DFT results

In3 O2 Sr9 (space group P-3m1), Ba(Sr) (12-fold site), 1 in 18 by HISS → density of states within about 0.4 eV of the Fermi level 0.651 states/eV per atom
CaCu4As2 (space group R-3m), Hg substituting for Cu (next to 4 As and 6 Cu), 1 in 16 by r2SCAN+SOC → density of states within about 0.4 eV of the Fermi level 0.179 states/eV per atom
Ca1 Pt2 Si1 Zn1 (space group P4/nmm), neutral V(Ca), 30-atom cell, from the pure elements by r2SCAN → formation energy 3.42 eV
(11-20) C4 Si1 Ti2 W1 surface (space group P3m1), 6.5 Å film by LDA (remark: doubtful: it includes the strain energy of another functional's geometry) → surface energy 2.30 J/m2
Al4CO4 (space group Cmc21), S substituting for O (site 2 of 3), 3.12% S by HSE12 → computed widest gap near the Fermi level 4.390 eV, computed gap between filled and empty levels 4.390 eV
O5 V2 (space group P2_1/c), two-dimensional structure, 1 layer by r2SCAN+D3(BJ) → computed smallest direct gap 2.778 eV; vs experimental value: bulk O5 V2 (Pmmn): smallest direct gap = 2.3 eV (powder, diffuse reflectance)
(110) Au1 Ta1 surface (space group P4/mmm), 12.2 Å film by PBEsol → surface energy 2.20 J/m2
Al8 Cu4 La1 (space group C2/m), Zn(Al) (14-fold site), 1 in 16 by r2SCAN+D4+SOC → density of states within about 0.4 eV of the Fermi level 0.241 states/eV per atom
A15-type V3Ge by r2SCAN → density of states within about 0.4 eV of the Fermi level 1.196 states/eV per atom
CoPt2Pd (space group R-3m) by HSE06 → net magnetic moment 0.76 μB/atom
Ag1 Au1 Ga6 Ti8 (space group I4/mmm) by optB88-vdW → density of states within about 0.4 eV of the Fermi level 0.821 states/eV per atom
C5 Nb1 Si4 (space group P3m1), Fe(Nb), 1 in 7 by HSE06 → substitution energy -0.52 eV
Hf1 N6 Ti4 Zr1 (space group P3m1), neutral N(i), 48-atom cell, from the pure elements by PBEsol → formation energy 4.03 eV
Au1 La1 S2 (space group Pc), neutral S(i), 32-atom cell, from the pure elements by HSE06 → formation energy 0.19 eV
ScTl5S4 (space group C2/m), sheet, 2 layers by TASK (remark: doubtful: the cells may differ in a second way, such as a distortion that only some of them made, so their differences needn't come from the stated change) → ionization energy 4.50 eV
Al3 Sc1 Te6 (space group R3) by SevenNet-l3i5 (machine-learned potential) → transverse speed of sound in a polycrystal 1.712 km/s, elastic Debye temperature 187.5 K
As6 Ga8 P1 Sb1 (space group Pm), neutral V(Ga) (site 3 of 8), 32-atom cell by r2SCAN → mean outward shift of the defect site's first shell of neighbours -0.126 Å, largest shift of a host atom 0.166 Å
NiBiTe (space group Pmn21), (100) surface, 11.9 Å film by PBEsol → work function 4.54 eV
(11-20) Au3 Cu1 surface (space group R-3m), 8.5 Å film by PET-MAD-S 1.6 (machine-learned potential) → surface energy 1.20 J/m2
FeZrAs2 (space group P4/nmm), neutral As interstitial, 32-atom cell, from the pure elements by vdW-DF-cx (remark: doubtful: it includes the strain energy of another functional's geometry) → formation energy 4.72 eV
kesterite Cu2ZnSnSe4, Al(Cu) (site 1 of 2), 1 in 8 by r2SCAN (remark: doubtful) → substitution energy 0.02 eV
Ca3 Rh1 Zn3 (space group P-1), Zr(Ca) (8-fold site), 1 in 12 by PBEsol → substitution energy 0.14 eV
(010) As1 In4 Sb3 surface (space group C2/m), 8.3 Å film by r2SCAN → mean distance to the nearest neighbour 2.838 Å, distance between the film's outermost nuclei 6.617 Å, shortest distance between two atoms 2.720 Å
Ag1 I2 Rb1 (space group I-4m2) by PBEsol → mean electron effective mass 0.23 m_e